1. Bi3ZrIr4O14 [R-3m]: r²SCAN K_0 218 GPa
2. B4 Co3 Mn1 Ni4 [P-3m1]: r²SCAN K_0 209 GPa
3. Mg2 O4 Si1 [Cmc2_1]: r²SCAN K_0 190 GPa [measured: Mg2 O4 Si1 (olivine, Pnma): bulk modulus = 128 GPa (ambient-pressure elasticity measurements)]
4. Co1 K1 Se2 [C2/c]: r2SCAN+rVV10 K_0 29 GPa
5. Sc3ZrRu2CuCd [C2/m]: r2SCAN+rVV10 K_0 124 GPa
6. ordered In0.5Al0.5Te [R3m]: r2SCAN+rVV10 K_0 24 GPa
7. Fe6 Li10 O32 P8 V1 [P1]: r2SCAN+U K_0 90 GPa
8. Ge1 Sb4 Se4 [P-3m1]: r2SCAN+rVV10 K_0 35 GPa
9. Mn1 N1 Ti2 [P6_3/mmc]: r²SCAN K_0 131 GPa
10. Cu1 Fe1 Ni1 O5 Sn1 [Pmn2_1]: r2SCAN+U K_0 169 GPa
11. alpha-KNO3 [Pnma]: r2SCAN+rVV10 K_0 23 GPa
12. B1 Ca1 F1 Mg1 O3 [Pnma]: r²SCAN K_0 113 GPa
13. Se5 Te1 [C2]: r2SCAN+rVV10 K_0 22 GPa
14. Ge1 Mn9 Nb5 Sn4 Ti1 [I-4]: r²SCAN K_0 115 GPa
15. B1 Co2 Fe1 [Cmcm]: r²SCAN K_0 226 GPa
16. Mn3 Ta1 Zr3 [P6mm]: r²SCAN K_0 102 GPa